Simulation summary

Task: estimate the PBE result for Y2RhZn in P4/mmm, No. 123.
Answer: volume per atom 21.5 Å3/atom

Q: What does PBE give for K2MgNi4Ge3 in I4/mmm, No. 139?
A: The lattice parameter a is 4.018 angstrom and the lattice constant c is 24.39 angstrom.

Q: What does HSE06@PBE give for zinc-blende ZnS in F-43m?
A: The calculated smallest valence-to-conduction band gap at the same k-point is 3.392 eV.
In the lab, it shows a band gap of 3.85 eV (zincblende, 19 K, measured value quoted from literature).

Task: estimate the WC result for SrGaAl2Si in P-3m1, No. 164 (+2% axial strain in the [1-100] direction).
Answer: density of states within about 0.2 eV of the Fermi energy 0.325 states/eV per atom

Q: What does r2SCAN+D3(BJ) give for Ba6GaN5 in P6_3/mcm, No. 193?
A: The bulk elastic modulus is 58 GPa.

Q: What does PBE0 give for 4H-Si (under biaxial strain of +3% in the (11-20) plane, other dimensions fixed)?
A: The calculated VBM–CBM gap is 1.70 eV.
When unstrained Si (phase not stated) is measured, the band gap is 1.12 eV (298 K, indirect, bulk).

Q: What does PBE give for AuCuSn8 in C222, No. 21 (-1% axial strain in the [010] direction) (remark: doubtful: the k-mesh, or the interpolation on it, may be too coarse)?
A: The lattice parameter a is 6.676 angstrom, the lattice constant c is 6.550 angstrom, the density ρ is 7.920 g/cm^3, the average nearest-neighbour interatomic distance is 2.820 angstrom, the shortest Sn nearest-neighbour distance is 2.800 angstrom and the maximum distance from Sn to its first-shell neighbors is 3.117 angstrom.

Q: What does PBE+rVV10L give for a free-standing 2D crystal of GeInSbTe4 (remark: doubtful)?
A: The ionisation energy is 5.29 eV.

Task: estimate the PBE result for NiAs-type FeO (+4.5% axial strain in the [11-20] direction).
Answer: calculated VBM–CBM gap 0.00 eV

Task: estimate the r2SCAN result for B20 NiSi in P2_13, No. 198.
Answer: heat of formation -0.37 eV atom⁻¹
Experiment gives NiSi (Pnma) a formation enthalpy of -89.6 kJ/mol, or -0.464 eV/atom (298 K).

Task: estimate the PBEsol result for ordered Zr0.25Hf0.75N in R-3m, No. 166.
Answer: density of states within about 0.2 eV of the Fermi energy 0.305 states/eV per atom

Task: estimate the MACE-MPA-0 (machine-learned potential) result for KF in Fm-3m.
Answer: volume per atom 19.9 Å3/atom
As measured, it has a volume of 19.11 Å³/atom (diffraction).

Q: What does Tersoff (force field) give for C2Si in P3m1, No. 156 (remark: without LO-TO splitting)?
A: The maximum zone-center phonon frequency (no LO-TO splitting) is 1343 1/cm.

Q: What does PET-OMat-S (machine-learned potential) give for body-centered tetragonal Sn in I4/mmm, No. 139?
A: The arithmetic mean of the Voigt and Reuss shear moduli is 7.35 GPa, the VRH Young's modulus is 20.99 GPa, the elastic stiffness c11 is 56.61 GPa, the elastic stiffness c12 is 51.10 GPa, the elastic stiffness c13 is 31.46 GPa and the elastic stiffness c33 is 107.5 GPa.
Measurements on Sn (I41/amd) find a shear modulus of 19 GPa (single crystal) and a Young's modulus of 44.3 GPa (298 K).

Task: estimate the PBEsol result for ordered Si1.5Ge1.5N4 in R3, No. 146.
Answer: density ρ 4.712 g/cm^3, average nearest-neighbour interatomic distance 1.765 angstrom, lattice parameter a 9.374 angstrom, lattice constant c 5.755 angstrom and mean distance d_avg of the 4 nearest atoms from the Si site 1.760 angstrom

Task: estimate the CHGNet 0.3.0 (machine-learned potential) result for CuGaW2O8 in P2, No. 3 ((100) biaxial strain, ε = -0.75%).
Answer: E_strain 0.701 meV/atom and ⟨σ∥⟩ (tension positive) -1.343 GPa